DFT results

With r2SCAN+rVV10, we obtain for Zn₂OS (space group P2₁, #4) (treated as non-magnetic) a calculated minimum vertical gap between the valence and conduction bands of 1.61 eV.
With r2SCAN, we obtain for ZnWN2 (space group P63mc) a theoretical density of 10.91 g cm⁻³, a cohesive energy per atom of 5.19 eV/atom and a D(E_F) of 0.014 per eV per atom.
Calculations on RbBeSb (space group Cmce) with r2SCAN yield a net spin moment of 0.00 μB per atom.
With r2SCAN, we obtain for a (101̄7) slab of MgScHfTiO₆ (space group R3, #146) (remark: may be polar) a surface energy γ of 1.48 J/m².
Calculations on GaTi3N2 (space group P63/mmc) with r2SCAN yield a net spin moment of 0.00 μB per atom.
With r2SCAN, we obtain for Li2SrCr2Se5 (space group P3m1) (remark: the magnetic order is undecided) a maximum local moment m_max of 3.05 μ_B, a saturation magnetisation μ_0M_s of 0.32 T and an E(lowest non-FM order) − E(FM) of 0.0 meV per magnetic atom.
Calculations on Co₃RhSi₂ (space group P3̄m1, #164) with r2SCAN yield a ΔE_f of -0.39 eV/atom.
Calculations on GeNbO₄ (space group Pna2₁, #33) (treated as non-magnetic) with r2SCAN yield a calculated electronic band gap of 2.14 eV.
Calculations on SrZr₃CS₅ (space group P1̄, #2) with r2SCAN yield a ΔE_f of -1.76 eV/atom.
Calculations on magnesium aluminate (space group Imma, #74) (treated as non-magnetic) with HSE06 yield a ΔE_f of -3.06 eV/atom. In experiments on MgAl2O4 (Fd-3m), the formation enthalpy is -2299 kJ/mol (298 K, NIST-JANAF thermochemical tables).
With r2SCAN, we obtain for ScAg₂Sn (space group Fm3̄m, #225) a net spin moment of 0.00 μB per atom.
Calculations on GeS2 (space group P42/nmc) (no spin) with r2SCAN+rVV10 yield a V/N of 22.2 Å³ per atom. Experimentally, GeS2 (I-42d) has a volume of 22.88 Å³/atom (diffraction).
Calculations on NiPd₅ (space group P3̄m1, #164) with r2SCAN yield a bulk elastic modulus of 183 GPa.
With r2SCAN, we obtain for Zr₂FeSi₂ (space group P4/mbm, #127) a theoretical density of 5.93 g cm⁻³, an E_hull (compound itself excluded from the hull) of 65 meV/atom, a cohesive energy per atom of 5.83 eV/atom and a D(E_F) of 0.33 per eV per atom.
With PBEsol, we obtain for Y₂MgCrC₂N₂ (space group P6₃/mmc, #194) a ΔE_f of -0.78 eV/atom.
Calculations on Pd₂S (space group Imma, #74) with r2SCAN+rVV10 yield a theoretical density of 8.24 g cm⁻³, an E_hull (compound itself excluded from the hull) of 72 meV/atom, a cohesive energy per atom of 4.26 eV/atom and a D(E_F) of 0.20 per eV per atom.
Calculations on ScW₄B (space group Cmcm, #63) with r2SCAN yield a ΔE_f of -0.17 eV/atom.
With r2SCAN, we obtain for a (0001) slab of Mg₃MoN₄ (space group P6̄2m, #189) an ionization energy of 2.55 eV.
Calculations on In₃O₄ (space group R3̄m, #166) with r2SCAN yield a calculated electronic band gap of 0.00 eV.
Calculations on NiZn₃ (space group Pm3̄m, #221) (compare: mixture) with RPBE against the same mixture relaxed again yield a ΔE_RPBE vs. competing-phase mixture of 41 meV/atom.
Calculations on FeGaAlRhO₆ (space group P3m1, #156) with r2SCAN+U yield a bulk elastic modulus of 219 GPa.
With r2SCAN, we obtain for SrP₂Se₆ (space group Cmmm, #65) a theoretical density of 3.79 g cm⁻³, an E_hull (compound itself excluded from the hull) of 157 meV/atom, a cohesive energy per atom of 3.14 eV/atom and a D(E_F) of 0.13 per eV per atom.
With HSE06, we obtain for Pb₂TiReO₆ (space group C2/m, #12) a calculated electronic band gap of 1.02 eV.
Calculations on K₃SnTe₃ (space group C2/m, #12) with DD-r2SCANH with spin-orbit coupling yield a DD-r2SCANH minimum direct gap minus fundamental gap of 0.03 eV.
With r2SCAN, we obtain for La₂Cr₂B₃ (space group P4̄2m, #111) a maximum local moment m_max of 1.96 μ_B, a saturation magnetisation μ_0M_s of 0.00 T, an absolute spin polarisation at the Fermi level of 0.00 % and an E(lowest non-FM order) − E(FM) of -242 meV per magnetic atom.
With r2SCAN, we obtain for MgBe6C2N2 (space group R-3m) (no spin) a ΔE_f of -0.70 eV/atom.
Calculations on Cs₆Pb₃SnTe (space group P6₃mc, #186) with HSE06 yield a calculated electronic band gap of 1.36 eV.
Calculations on AuBO₂ (space group Pnma, #62) with r2SCAN yield a theoretical density of 5.42 g cm⁻³, an E_hull (compound itself excluded from the hull) of 211 meV/atom and a cohesive energy per atom of 5.23 eV/atom.
Calculations on FeNi2Bi (space group C2/m) with r2SCAN+rVV10 yield a theoretical density of 9.34 g cm⁻³, an E_hull (compound itself excluded from the hull) of 55 meV/atom, a cohesive energy per atom of 4.36 eV/atom and a D(E_F) of 0.55 per eV per atom.
With PBEsol, we obtain for CoPd₂Te₂ (space group C2, #5) an Allen–Dynes logarithmic average frequency of 11.9 meV, an intrinsic London penetration depth of 75 nm, a coherence length ξ of the defect-free superconductor of 1825 nm and a λ × mean-squared phonon energy of 106 meV².
With r2SCAN+rVV10, we obtain for BiMnRhSe₄ (space group Pnma, #62) a V/N of 22.0 Å³ per atom.
With r2SCAN+U, we obtain for NaV₄O₈ (space group P1̄, #2) (element: Na) a mean Na extraction potential from full to zero Na content of 2.86 V.